Calculated properties

r2SCANh, of the electrons alone, at long wavelengths predicts that zinc metasilicate (ZnSiO₃) (Pbca, orthorhombic) has a birefringence Δn of 0.033 and an optical index n of 1.721. Experimentally, ZnSiO3 (amorphous) has a refractive index of 1.65 (at 589 nm).
HSE06, on the structure from r2SCAN+U, of the electrons alone, at long wavelengths gives V₃TiO₉ (Cc, monoclinic) a birefringence Δn of 0.072 and an optical index n of 2.156.
r2SCANh, of the electrons alone, at long wavelengths gives Nb₆BaO₁₆ (Amm2, orthorhombic) a birefringence Δn of 0.338 and an optical index n of 2.318.
r2SCANh, of the electrons alone, at long wavelengths gives Ti₁₁Ba₄O₂₆ (P1, triclinic) a birefringence Δn of 0.136 and an optical index n of 2.146.
r2SCANh, of the electrons alone, at long wavelengths gives AgScSe2 (P212121) a birefringence Δn of 0.112 and an optical index n of 2.943.
r2SCAN, of the electrons alone, at long wavelengths gives Ga₃SiCN₃ (Pm, monoclinic) a birefringence Δn of 0.046 and an optical index n of 2.366.
r2SCAN, of the electrons alone, at long wavelengths gives CuNa₃O₂ (Ibam, orthorhombic) a birefringence Δn of 0.118 and an optical index n of 1.883.
r2SCANh, of the electrons alone, at long wavelengths gives beta-Mg3As2 (P-3m1) a birefringence Δn of 0.142 and an optical index n of 2.917.
PBE0, of the electrons alone, at long wavelengths predicts that hafnium zirconate (HfZrO₄) (P2₁/c, monoclinic) has a birefringence Δn of 0.120 and an optical index n of 2.047.
r2SCANh, of the electrons alone, at long wavelengths predicts that Ga₂SiTe (I-42d, tetragonal) has a birefringence Δn of 0.031 and an optical index n of 3.379.
HSEsol, of the electrons alone, at long wavelengths predicts that CuAu-ordered GaInSb₂ (P-4m2, tetragonal) has a birefringence Δn of 0.005 and an optical index n of 3.785.
r2SCAN, of the electrons alone, at long wavelengths predicts that antifluorite Mg2Ge (Fm-3m) has a birefringence Δn of 0.000 and an optical index n of 3.598. When it is measured, the refractive index is 3.9 (at 550 nm, approximate value).
HSE06, of the electrons alone, at long wavelengths predicts that KLa2NbO6 (P21/c) has a birefringence Δn of 0.070 and an optical index n of 1.962.
r2SCAN, of the electrons alone, at long wavelengths predicts that TiPb₂O₄ (P4₂/mbc, tetragonal) has a birefringence Δn of 0.048 and an optical index n of 2.408.
r2SCANh, of the electrons alone, at long wavelengths gives Be2SnGeP4 (I-4) a birefringence Δn of 0.042 and an optical index n of 3.033.
r2SCANh, of the electrons alone, at long wavelengths gives Bi₂O₅S (P1, triclinic) a birefringence Δn of 0.154 and an optical index n of 2.197.
r2SCANh, of the electrons alone, at long wavelengths predicts that GaGeO₃ (P-31m, trigonal) has a birefringence Δn of 0.024 and an optical index n of 1.866.
r2SCAN, of the electrons alone, at long wavelengths gives copper aluminum telluride (CuAlTe₂) (I-42d, tetragonal) a birefringence Δn of 0.008 and an optical index n of 2.928. Measurements on it find a refractive index of 3.3 (chalcopyrite).
r2SCAN, of the electrons alone, at long wavelengths gives (CH₇N₄)₂(C₃H₂N₈) (P2₁, monoclinic) a birefringence Δn of 0.173 and an optical index n of 1.600.
r2SCANh, of the electrons alone, at long wavelengths gives LaNa₃O₃ (Pm-3m, cubic) a birefringence Δn of 0.000 and an optical index n of 1.780.
HSE06, of the electrons alone, at long wavelengths gives ZnSb2O4 (P42/mbc) a birefringence Δn of 0.087 and an optical index n of 2.043.
r2SCANh, of the electrons alone, at long wavelengths gives Al₂Ca₃Ge₃O₁₂ (Ia-3d, cubic) a birefringence Δn of 0.000 and an optical index n of 1.786. In experiments on it, the refractive index is 1.787 (powder, at 589 nm, grain immersion in white light).
r2SCANh, of the electrons alone, at long wavelengths gives lithium cadmium borate (LiCdBO₃) (P-1, triclinic) a birefringence Δn of 0.087 and an optical index n of 1.735.
r2SCAN, of the electrons alone, at long wavelengths predicts that KSbS2 (C2/c) has a birefringence Δn of 0.707 and an optical index n of 2.305.
r2SCAN, of the electrons alone, at long wavelengths gives SrGe2 (Pnma) a birefringence Δn of 0.106 and an optical index n of 3.637.
HSE06, on the structure from r2SCAN+U, of the electrons alone, at long wavelengths predicts that WMoO4 (Cmmm) has a birefringence Δn of 0.549 and an optical index n of 2.761.
r2SCANh, of the electrons alone, at long wavelengths gives Li5ReN4 (Pmmn) a birefringence Δn of 0.113 and an optical index n of 2.000.
r2SCAN, of the electrons alone, at long wavelengths gives BiLaCaSrO₆ (Pc, monoclinic) a birefringence Δn of 0.036 and an optical index n of 2.040.
HSE06, on the structure from r2SCAN+U, of the electrons alone, at long wavelengths gives Magnéli phase tetravanadium heptoxide a birefringence Δn of 1.601 and an optical index n of 3.367.